First-principles data

With HSE06@PBE, we obtain for a zinc-blende GaP(110) slab (7.8 Å thick) a calculated band gap of 2.0 eV. Experimentally, bulk GaP (F-43m) has a band gap of 2.26 eV (approximate).
Calculations on ferroelectric LiTaO3 (R3c) with HSE06 yield a calculated band gap of 5.4 eV. As measured, it has a band gap of 4.53 eV (powder, diffuse reflectance).
With PBE, we obtain for an InCu3O2(0001) slab (R-3m) (9.8 Å thick) a calculated band gap of 0.0 eV.
Calculations on BiSb3Se2Te4 (Cm) with HSE06@PBE yield a calculated band gap of 0.0 eV.
Calculations on the (001) surface of B20 CoSi (P213) (6.6 Å film) with LAK yield a calculated band gap of 0.0 eV.
Calculations on a Cd5S4Se(11-20) slab (R3m) (4.2 Å thick) with HSE06@PBE yield a calculated band gap of 2.9 eV.
Calculations on a (100) slab of In2AlN3 (approximately 10 Å thick, indexed in the ordered unit cell, with Sb on the outermost In sites) with PBE yield a calculated band gap of 1.9 eV.
Calculations on VTaO4 (I41md) with LAK yield a calculated band gap of 0.6 eV.
With HSE06@PBE, we obtain for Li2CS3 (C2/c) a calculated band gap of 2.6 eV.
Calculations on a Ga5As2Sb3(100) slab (Imm2) (8.4 Å thick) with WC yield a calculated band gap of 0.8 eV.
With PBEsol, we obtain for a Cd4SeTe3(010) slab (Cm) (11.5 Å thick) a calculated band gap of 1.3 eV.
Calculations on a CdHgSSe(11-20) slab (R3m) (4.2 Å thick) with LDA yield a calculated band gap of 1.7 eV.
Calculations on InGaN2 (I-42d) with PBE0@PBE yield a calculated band gap of 1.9 eV. As measured, In0.5Ga0.5N (alloy, wurtzite, P63mc) has a band gap of 1.75 eV (film, 295 K, optical absorption).
With PBE, we obtain for an InBP2(11-20) slab (P3m1) (5.5 Å thick) a calculated band gap of 0.0 eV.
Calculations on MgNb2O6 (P-421m) with HSE06@PBE yield a calculated band gap of 4.4 eV. In experiments on MgNb2O6 (Pbcn), the optical gap is 4.2 eV (single crystal, 15 K, optical absorption edge).
With HSE06@PBE, we obtain for a HgZnS2(11-20) slab (P3m1) (3.9 Å thick) a calculated band gap of 3.2 eV.
Calculations on the (100) surface of TiMo (Cmmm) (14.3 Å film) with PBE yield a calculated band gap of 0.0 eV.
Calculations on a (001) slab of Ni3In2Sb2 (approximately 10 Å thick, indexed in the ordered unit cell, with Pd on the outermost Ni sites) with PBE yield a calculated band gap of 0.0 eV.
Calculations on ZrGe2Si3N8 (R-3m) with B3LYP yield a calculated band gap of 2.6 eV.
Calculations on MgAl2Se4 (Fd-3m) with PBEsol+U yield a calculated band gap of 1.7 eV.
With PBE, we obtain for the (110) surface of chalcopyrite ZnGeAs2 (I-42d) (8.1 Å film) a calculated band gap of 0.4 eV. When bulk ZnGeAs2 (I-42d) is measured, the band gap is 1.15 eV.
With PBEsol, we obtain for an AlBN2(11-20) slab (P3m1) (5.7 Å thick) a calculated band gap of 2.3 eV.
Calculations on a zinc-blende AlP(110) slab (7.7 Å thick) with HSE06@PBE yield a calculated band gap of 2.1 eV. In the lab, bulk AlP (F-43m) shows a band gap of 2.52 eV.
With PBE, we obtain for the (11-20) surface of β-Nb2N (P-31m) (10.5 Å film) a calculated band gap of 0.0 eV. In experiments on bulk Nb2N (phase not stated), the band gap is 0 eV (a metal, no gap).
Calculations on Rb2K3Cl5 (C2/m) with PBE yield a calculated band gap of 5.1 eV.
Calculations on a fcc Sn(111) slab (8.2 Å thick) with PBE yield a calculated band gap of 0.0 eV. Experiment gives bulk Sn (α) a band gap of 0.0 eV (300 K, direct).
Calculations on a 2D form of 3R-WS2 (3-layer) with HSE06@PBE yield a calculated band gap of 1.6 eV. As measured, WS2 (R3m) has an optical gap of 2.0 eV (nanostructure, 1 layer, 295 K, photoluminescence).
With HSE06, we obtain for a 2D form of SnGeS3 (P21/c) (2-layer) a calculated band gap of 2.3 eV. Measurements on bulk SnGeS3 (P21/c) find a band gap of 2.23 eV.
Calculations on a 2D form of ThTe2I2 (C2/m) (2-layer) with LDA yield a calculated band gap of 1.1 eV.
Calculations on a 2D form of NbWS4 with revPBE yield a calculated band gap of 0.0 eV.
Calculations on GaBSb2 (P3m1) with PBE+D3 yield a calculated band gap of 0.0 eV.
Calculations on NaAg2SbS4 (I-42m) with HSE06@PBE yield a calculated band gap of 1.6 eV.